DFT results

Formula; Space group; Theory; Remark; Static dielectric constant; lab value
Ba3Cr2O8; R-3m; r2SCAN+U, with HSE06's ε∞; -; 21.2; -
zabuyelite (Li2CO3); C2/c; BLYP; -; 5.5; static permittivity = 4.9 (monoclinic, at 166 kHz)
rutile SnO2; P42/mnm; r2SCAN+rVV10; -; 11.1; static permittivity = 9 (ceramic)
InI; Cmcm; HSEsol; -; 41.3; static permittivity = 26 (orthorhombic, 298 K)
brucite (Mg(OH)2); -; BLYP; -; 6.2; static permittivity = 8.9 (brucite)
NaClO3; P2_13; r2SCAN+D4; -; 5.0; static permittivity = 5.76 (301 K, at 1 kHz, constant stress)
rocksalt LiBr; Fm-3m; r2SCAN+D3; -; 12.2; static permittivity = 13.25
Ca2MgSi2O7; P-42_1m; HSE06+D3; -; 10.2; static permittivity = 7.97 (along c, two-terminal capacitance at 1 MHz)
3C-SiC; -; B3LYP; -; 9.4; static permittivity = 10 (3C)
Bi3FeMo2O12; C2/c; DFT (PBE); -; 31.9; -
Mn4Nb2O9; P-3c1; DFT (PBEsol); -; 25.4; static permittivity = 16 (ordered corundum-type, ceramic, at microwave frequencies)
rocksalt KF; -; r2SCAN+D4; -; 5.4; static permittivity = 5.5 (NaCl type, infrared reflectivity oscillator fit)
ZrSe3; P2_1/m; DFT (PBE); -; 12.8; -
SrGa2O4; P2_1/c; PBE0; -; 10.1; static permittivity = 9.2 (ceramic, microwave frequency, sintered at 1275 C)
rock-salt AgCl; Fm-3m; r2SCANh; -; 10.9; static permittivity = 11.2 (298 K, at 1 MHz)
MgFe2O4; Imma; HSE06+D3; D3 may have made this false; 13.6; MgFe2O4 (spinel, Fd-3m): static permittivity = 8.5 (microwave ferrite material)
orthorhombic CsPbBr3; -; r2SCAN meta-GGA; -; 21.3; static permittivity = 20.5 (MHz dielectric measurement)
alpha-SnS; -; r2SCAN+rVV10; -; 27.6; static permittivity = 32 (orthorhombic, distorted NaCl)
perovskite YFeO3; -; PBE+U; -; 30.0; -
rocksalt BaO; Fm-3m; DFT (PBE); -; 121.0; static permittivity = 34 (298 K)
weissbergite (TlSbS2); -; revPBE+D3; D3 may have made this false; 52.2; static permittivity = 11.891 (300 K)
K2Mo3O10; C2/c; DFT-LDA; -; 8.6; static permittivity = 5.6 (ceramic, microwave frequency, sintered at 520 °C)
BaYb2CuO5; Pnma; B3LYP; -; 19.5; static permittivity = 7.9 (ceramic, microwave frequency)
BaTe4O9; C2/c; revPBE; -; 19.5; BaTe4O9 (monoclinic): static permittivity = 17.5 (ceramic, microwave)